Computed values

Crystal, Space group, Case, Theory, Remark, Result, lab value
B1 manganese monoxide, -, "(001) slab, 6.5 Å thick", PBEsol, not the ground state, avg. NN distance r_NN 2.170 Å; distance between the top and bottom atomic planes of the slab 4.477 Å; smallest interatomic separation 2.170 Å, -
ordered GeSe₀.₅Te₀.₅, #11, "two-dimensional (2D) nanosheet, 2 ML", rev-vdW-DF2, -, avg. NN distance r_NN 2.683 Å, -
HfSnS₃Se, #8, "two-dimensional (2D) nanosheet, thickness 1 layer", PBE+D3(BJ), doubtful, electron affinity χ 6.23 eV, -
6H-ZnS, P63mc, "(10-10) surface, 4.3 Å film", HSE06@PBE, -, IP 5.60 eV, ZnS (phase not stated): ionisation energy = 7.5 eV
ordered Si₀.₅Ge₀.₂₅Sn₀.₂₅, #160, "(11-20) slab, H-capped slab of thickness 8.2 Å", PBEsol, -, IP 4.59 eV, -
NaLiTaNbO₆, #146, -, PBE, -, transverse acoustic velocity v_T in polycrystalline form 3.150 km s⁻¹; Debye temperature from elastic wave velocities 459.8 K, -
ordered Sc₀.₆In₀.₄N, #71, "(010) slab, 4.6 Å thick", PBEsol, -, surface formation energy 1.07 J m⁻², -
ordered Ta₀.₅Nb₀.₅C, #12, -, PBEsol, -, minimum optical phonon frequency ω_min at the Γ point (imaginary modes negative) 99.89 cm⁻¹, -
Ga₃N₂As, #44, -, PBEsol, -, calculated bandgap 0.00 eV, -
trigonal Te, P3121, "(0001) surface, 6.0 Å film", HSE06@PBE, -, IP 5.82 eV, Te (P3121): ionisation energy = 4.9 eV (sum of gap and electron affinity)
In₄AsN₃, #221, -, PBEsol, -, volume per atom 15.3 A^3/atom, -
AlIn2GaAs2P2, Cmm2, -, r²SCAN, -, density 4.624 g/cm3; avg. NN distance r_NN 2.455 Å; unit-cell parameter a 8.132 Å; b 8.184 Å; cell length c 5.808 Å; avg. distance from As to its 4 NNs 2.534 Å, -
In₂GaAs₃, #119, "(100) slab, 4.2 Å thick", PET-OMat-S (machine-learned potential), -, surface formation energy 0.38 J m⁻², -
WMoS3Se, P3m1, "Re substituting for Mo, 1 in 4", PBE+D3(BJ), -, substitution energy E_sub 1.85 eV, -
2H-CuScO2, P63/mmc, -, PBEsol, -, volume per atom 12.6 A^3/atom, "volume = 12.78 Å³/atom (11 K, diffraction)"
Na3In2CoO6, C2/m, "(010) surface, 14.1 Å film", PBEsol, -, IP 3.63 eV, -
antifluorite disodium telluride, -, "(110) slab, 10.2 Å thick", PET-OMat-S (machine-learned potential), -, surface formation energy 0.26 J m⁻², -
CdMg₂ZnO₄, #6, -, HSE06@PBE, -, calculated maximum bandgap in the neighbourhood of the Fermi energy 2.974 eV; calculated HOMO-LUMO energy gap ΔE_HL 2.974 eV, -
Pb₃S₂Se, #164, "(11-20) slab, 4.2 Å thick", BLYP, doubtful: it includes the strain energy of another functional's geometry, surface formation energy 0.02 J m⁻², -
Li₃Cd, #225, -, PBEsol, -, N(E) within ~0.2 eV of E_F 0.444 states/eV per atom; mean Fermi speed 7.839 10⁵ m/s, -
B-type Sc2O3, C2/m, "(100) surface, 17.2 Å film", PBEsol, -, IP 5.97 eV, -
ordered W₀.₅Mo₀.₅N, #156, -, PBE, -, N(E) within ~0.2 eV of E_F 0.638 states/eV per atom; mean Fermi speed 3.764 10⁵ m/s, -
Sb2OTe2, C2/m, "sheet, 2 layers", PBE+D3(BJ), -, electron effective mass 1.10 mₑ, -
η2-AlCu, -, -, PBEsol, -, volume per atom 13.7 A^3/atom, volume = 14.03 Å³/atom (diffraction)